Q: What does PET-OMat-S+D3(BJ) (machine-learned potential) give for AgRbTe (No. 194)?
A: The elastic constant C44 is 12.59 GPa, the Poisson's ratio (Hill average) is 0.241, the longitudinal speed of sound in a polycrystal is 2.976 km/s, the transverse speed of sound in a polycrystal is 1.738 km/s and the elastic Debye temperature is 178.0 K.

Q: What does LDA give for CaNPdSi (No. 129) (remark: doubtful: the k-mesh, or the interpolation on it, may be too coarse)?
A: The density of states within about 0.2 eV of the Fermi level is 0.164 states/eV per atom.

Q: What does rVV10 give for O3PtSi (No. 12)?
A: The mean electron effective mass is 1.19 electron masses.

Task: estimate the PBEsol result for MgPd3Sc2 (No. 123) (at a pressure of 5 GPa) (remark: without LO-TO splitting).
Answer: highest zone-center phonon frequency 307 cm⁻¹

Task: estimate the PBEsol result for hexagonal Gd2O3 (No. 164) (+3.38% shear deformation between [1-100] and [0001]).
Answer: lowest optical phonon at the zone centre (negative if imaginary) 102.8 cm⁻¹

Q: What does SOGGA give for Be2SSe (P-4m2) (at 3 GPa)?
A: The volume is 14.9 Å³ per atom.

Q: What does DSH give for Cl5Cs2NbO (No. 107)?
A: The calculated smallest direct gap is 5.531 eV.

Q: What does PET-OMAD-S (machine-learned potential) give for AlP3SiSr (No. 4)?
A: The elastic Debye temperature is 318.1 K.

Q: What does rev-vdW-DF2 give for 2H-MoTe2 (P63/mmc) (+1% uniaxial strain along [11-20])?
A: The calculated smallest direct gap is 0.970 eV.
Experiment gives MoTe2 (P63/mmc) a smallest direct gap of 1.06 eV (roughly, as the A exciton's energy, at an unstated temperature, by spectroscopic ellipsometry, on exfoliated multilayer flakes).

Q: What does r²SCAN give for Al3Co4Ge (No. 123) ((001) plane strained biaxially by -3%) (remark: doubtful)?
A: The lowest optical phonon at the zone centre (negative if imaginary) is 119.2 cm⁻¹.

Q: What does HSE06 give for LiAgIn2S4 (I-4)?
A: The calculated smallest direct gap is 2.405 eV.

Task: estimate the r2SCAN+D3(BJ) result for Sr2AgZn (Amm2).
Answer: formation energy -0.22 eV per atom